DFT results

According to r2SCAN+rVV10, CuGa (P-6m2) has a transport spin polarization (negative if minority spins dominate) of 0.00 %, an rms Fermi velocity of 11.85 10⁵ m/s, a minimum plasma frequency over all directions of 7.63 eV, a ρλ of 10.0 10⁻¹⁶ Ω m², a resistivity times electron mean free path along the axis where the product is smallest of 9.9 10⁻¹⁶ Ω m² and a worst-axis ρλ product of 10.1 10⁻¹⁶ Ω m².
According to r²SCAN, Sr3LaBi3 (P213) (temperature: 600, carriers: electrons, doping: 19) has a thermoelectric power factor (PF) anisotropy ratio, best/worst axis, with electron doping optimised for the best axis (AMSET, T = 600 K) of 1.0, a peak n-type ZT at 600 K with an assumed lattice thermal conductivity of 0.46, a CBM deformation potential E_def of 2.0 eV and an ion-clamped dielectric constant passed to AMSET of 12.4.
At the r2SCAN+rVV10 level, Nd(NO3)(OH)2 (P-1) shows a ρ of 4.21 g/cm3 and a signed distance to the hull of all other phases (positive above) of 7 meV atom⁻¹.
At the DFT-LDA level, Ba7PbBe4Ti7O26 (Cm) shows a ρ of 6.19 g/cm3.
At the HSE level, Al3BS2 (P63/mmc) shows a calculated VBM–CBM gap of 1.40 eV.
According to r²SCAN, NbNF (P4/mmm) has a modulus of rigidity of 123 GPa and a modulus of elasticity in tension of 314 GPa.
According to r²SCAN, CdInPSe (R3m) has a V/N of 27.2 Å^3/atom.
At the r²SCAN level, KErO2 (R-3m) shows a bulk modulus K of 95 GPa.
At the r2SCAN linear response, Monte Carlo level, L10 FePd (P4/mmm) (transition: Curie) shows a Curie temperature from linear response of 1002 K. In experiments on it, the Curie temperature is 757 K.
According to r2SCAN+rVV10, gadolinium oxide bromide (GdOBr) (P4/nmm) has a formation enthalpy of -3.22 eV atom⁻¹.
At the r²SCAN level, Ca2SnGeO6 (R3) shows a modulus of rigidity of 66 GPa and a modulus of elasticity in tension of 172 GPa.
According to a learned potential, harmonic, on a structure that the potential relaxed and DFT didn't, NaAuSn2Cl6 (Pa-3) has a MLIP-predicted lowest ω_opt(Γ) (< 0 if imaginary) of 10 cm^-1, a highest Γ-point phonon frequency without LO-TO splitting (machine-learning potential) of 357 cm^-1, a lowest phonon frequency at cell-doubling wavevectors from a machine-learning potential (negative if imaginary) of 14 cm^-1, an imaginary soft-mode frequency from an ML potential (most negative value, 0 if none) of 0 cm^-1, a highest phonon frequency from a machine-learned interatomic potential of 358 cm^-1 and a first moment of the normalised phonon DOS from a machine-learned potential of 149 cm^-1.